Calculated properties

[PET-OMat-S (machine-learned potential)] LaIrGa2 (Cmcm, orthorhombic): volume = 21.2 Å^3/atom
[TM] Fe2InSi (P4/mmm, tetragonal), nonmagnetic calculation: volume = 12.5 Å^3/atom
[r2SCAN] NiCuAsO (P4/nmm): volume = 15.3 Å^3/atom
[MACE-MPA-0 (machine-learned potential)] FeInO4 (P2_1/c, monoclinic): volume = 11.8 Å^3/atom
[r2SCAN] SrPbH2O2ClBr (P3m1, trigonal), [11-20] axis strained uniaxially by +1.6%: volume = 19.6 Å^3/atom
[HSE06] Au7Al (Fm-3m, cubic): volume = 17.3 Å^3/atom
[CHGNet 0.3.0 (machine-learned potential)] YWF6 (Fm-3m, cubic), (001) plane strained biaxially by -0.5%: volume = 20.0 Å^3/atom
[GFN1-xTB (tight binding)] Ga4SbAs3 (Cm, monoclinic): volume = 25.3 Å^3/atom
[PBEsol] ZrNb3Co (R3m): volume = 16.5 Å^3/atom
[MACE-MPA-0 (machine-learned potential)] CsPrS2 (R-3m, rhombohedral): volume = 32.3 Å^3/atom
[PET-OMat-S (machine-learned potential)] WPd2NiGe2 (P-4m2): volume = 15.2 Å^3/atom
[r2SCAN] Pt4Mg3Al (I4/mmm, tetragonal): volume = 15.1 Å^3/atom
[PBEsol] Nb5CN4 (R-3m, rhombohedral), at 5 gigapascals: volume = 10.5 Å^3/atom
[r2SCAN] LaZn4Ga2 (Cmmm, orthorhombic), at 10 gigapascals: volume = 16.3 Å^3/atom
[r²SCAN+D3(BJ)] Bi4S3Te3 (Cm, monoclinic), (0001) plane strained biaxially by -1.5%: volume = 29.8 Å^3/atom
[r2SCAN] Ba2ZnF6 (I4/mmm), -1% biaxial strain in the (110) plane: volume = 14.9 Å^3/atom
[HSE06] Cs2ZrI3Cl3 (Fmm2, orthorhombic): volume = 41.9 Å^3/atom
[LDA+SOC] KLaBr4 (P4/mmm): volume = 31.3 Å^3/atom
[SevenNet-l3i5 (machine-learned potential)] MgCd2Hg2Te5 (C2/m, monoclinic), at 8 gigapascals: volume = 25.3 Å^3/atom
[HSE06] Sn3Ge2SiN8 (R3m, rhombohedral), [1-100] axis strained uniaxially by +0.5%: volume = 11.1 Å^3/atom
[r²SCANh] MgPbSe2 (I-42d): volume = 32.1 Å^3/atom
[MACE-MPA-0 (machine-learned potential)] Hf3Co8Cu (R3m, rhombohedral): volume = 13.1 Å^3/atom
[CHGNet 0.3.0 (machine-learned potential)] rock-salt ThN (Fm-3m): volume = 17.3 Å^3/atom [measured: volume = 17.01 Å³/atom (diffraction)]
[r2SCAN] Ni, [111] axis strained uniaxially by -1.5%: volume = 10.4 Å^3/atom [measured: unstrained Ni (Fm-3m): volume = 10.94 Å³/atom (293 K, diffraction)]